[DFT-r2SCAN] Ga3Pt4Y2 (space group No. 64): cell volume per atom = 17.8 Å^3/atom
[DFT-r2SCAN] Al2Rb3H9 (space group No. 194): cell volume per atom = 15.8 Å^3/atom
[DFT-r2SCAN] Zn2Co3Ta2 (space group No. 166): cell volume per atom = 13.9 Å^3/atom
[DFT-r2SCAN] Pd4MgSc3 (space group No. 166): cell volume per atom = 17.4 Å^3/atom
[r2SCAN+rVV10] Na4Sc3VTe8 (space group R-3m): cell volume per atom = 27.9 Å^3/atom
[r2SCAN+U] Na4PuMo4O16 (space group I41/a): cell volume per atom = 15.0 Å^3/atom
[DFT-r2SCAN] Ni9VY2 (space group No. 123): cell volume per atom = 12.9 Å^3/atom
[DFT-r2SCAN] Sn3ZnNb12 (space group No. 47): cell volume per atom = 18.3 Å^3/atom
[DFT-r2SCAN] Sr3CaPd8 (space group R3m): cell volume per atom = 19.9 Å^3/atom
[r2SCAN+U] Ag2MnB2O6 (space group No. 148): cell volume per atom = 10.5 Å^3/atom
[DFT-r2SCAN] Pt7Zr (space group No. 139): cell volume per atom = 15.8 Å^3/atom
[r2SCAN+rVV10] HfCu2Rb2Te4 (space group No. 21): cell volume per atom = 31.0 Å^3/atom
[r2SCAN+rVV10] Pd4AgTe8 (space group No. 216): cell volume per atom = 27.4 Å^3/atom
[DFT-r2SCAN] Fe17Er2C3 (space group No. 166): cell volume per atom = 12.4 Å^3/atom
[r2SCAN+U] CoTlRbO3 (space group No. 2): cell volume per atom = 17.8 Å^3/atom
[DFT-r2SCAN] Hf2SrF10 (space group No. 15): cell volume per atom = 14.6 Å^3/atom
[r2SCAN+rVV10] PuNaKBr6 (space group No. 163): cell volume per atom = 35.2 Å^3/atom
[DFT-r2SCAN] Ga3RhLa2 (space group No. 69): cell volume per atom = 23.3 Å^3/atom
[DFT-r2SCAN] Pt6IrRh2 (space group No. 2): cell volume per atom = 14.9 Å^3/atom
[DFT-r2SCAN] γ-AlCsF4: cell volume per atom = 17.5 Å^3/atom; vs experimental value: volume 17.42 Å³/atom (diffraction)
[DFT-r2SCAN] AlEuB3O7 (space group No. 67): cell volume per atom = 8.8 Å^3/atom
[r2SCAN+rVV10] C28H32N2Si2 (space group P-1): cell volume per atom = 9.7 Å^3/atom
[DFT-r2SCAN] PbSO4 (space group No. 62): cell volume per atom = 14.6 Å^3/atom
[DFT-r2SCAN] Ta10Ge7 (space group P-31m): cell volume per atom = 16.5 Å^3/atom
[r2SCAN+rVV10] Ba6P3ICl2 (space group No. 12): cell volume per atom = 36.8 Å^3/atom
[DFT-r2SCAN] RhAgF5 (space group No. 15): cell volume per atom = 13.9 Å^3/atom
[r2SCAN+rVV10] C6H11N15O6 (space group P-1): cell volume per atom = 9.5 Å^3/atom; vs experimental value: volume 9.94 Å³/atom (104 K, diffraction)
[DFT-r2SCAN] AlCuCr (space group No. 129): cell volume per atom = 12.8 Å^3/atom
[DFT-r2SCAN] CaSc2AlO (space group P4/mmm): cell volume per atom = 18.3 Å^3/atom
[DFT-r2SCAN] Ni4Ca3Si4N3 (space group No. 139): cell volume per atom = 13.8 Å^3/atom
[DFT-r2SCAN] Zn4Au2Mg3 (space group No. 12): cell volume per atom = 17.6 Å^3/atom
[r2SCAN+rVV10] Tl3UPu3Te8 (space group R-3m): cell volume per atom = 37.3 Å^3/atom